Computed values

Crystal & Space group & System & measured & Theory & Remark & Result \\
\hline
ferroelectric LiNbO3 & R3c & (11-20) surface, 10.1 Å film & bulk LiNbO3 (R3c): smallest direct gap = 4.3 eV (single crystal, 298 K, direct transition) & HSE06@PBE & - & theoretical smallest direct gap 5.075 eV \\
TaSnSe$_{4}$ & P2/m, no. 10 & 2D sheet, 2-layer stack & - & optB88-vdW & - & workfunction 5.63 eV \\
chalcopyrite MgSiN$_{2}$ & I$\bar{4}$2d, no. 122 & - & - & PBEsol & - & cell parameter a 4.609 Å; c 7.994 Å \\
FeRbCl3 & P63/mmc, #194 & - & - & r2SCAN & - & average volume per atom 25.8 A^3/atom \\
CdNiO$_{2}$ & R$\bar{3}$m, no. 166 & neutral Cd vacancy defect (Vac$_{Cd}$), 32-atom simulation cell & - & PBE & - & theoretical occupied-unoccupied gap 0.000 eV \\
Au & - & - & - & PW91 & - & electronic DOS in a window of about ±0.4 eV centered on the Fermi energy 0.301 states/eV per atom \\
TiNbO4 & P21/c & (001) surface, 10.2 Å film & - & PBE & doubtful & magnetization M 0.16 Bohr magnetons per atom \\
hexagonal GeO$_{2}$ & - & - & formation enthalpy = -132.6 kcal/mol (hexagonal) & PBE & - & formation energy per atom -1.50 eV/atom \\
KNO$_{3}$(11$\bar{2}$0) surface & R3m, no. 160 & 11.0 Å slab & - & PBE & - & CBM depth below vacuum 3.13 eV \\
Ta$_{3}$V$_{3}$B$_{4}$ & P2/m, no. 10 & - & - & r2SCAN & - & cell parameter a 5.941 Å; cell length b 3.173 Å; c 5.982 Å \\
KMgAs & P4/nmm, no. 129 & - & a = 4.546, c = 7.716 Å & PBE & - & cell parameter a 4.577 Å; c 7.869 Å; ρ$_{calc}$ 2.787 g cm⁻³; avg. NN distance r$_{NN}$ 2.988 Å; shortest nearest-neighbor distance 2.740 Å \\
TiO$_{2}$-II(100) surface & - & 4.5 Å slab & TiO2 (phase not stated): ionisation energy = 7.3 eV & HSEsol & - & ionisation energy 9.00 eV \\
Fe$_{2}$Ni & I4/mmm, no. 139 & - & - & PBEsol & doubtful & spin polarization near the Fermi level -16.46 % \\
Ga$_{5}$AlP$_{2}$As$_{4}$ & R3, no. 146 & neutral P vacancy defect (Vac$_{P}$) (next to 4 Ga), 24-atom cell, chemical potentials of the pure elements & - & LDA & doubtful: it includes the strain energy of another functional's geometry & formation energy 3.46 eV \\
α-TiCl$_{3}$ & R$\bar{3}$, no. 148 & 2D sheet, 1 ML & - & PBE+D3(BJ) & - & electronic DOS in a window of about ±0.2 eV centered on the Fermi energy 0.687 states/eV per atom; spin polarization near the Fermi level 99.99 %; maximum site-projected spin moment 0.759 μ_B \\
Mg3Zn3S2Se3Te & Pm & - & - & PBEsol & - & average volume per atom 24.0 A^3/atom \\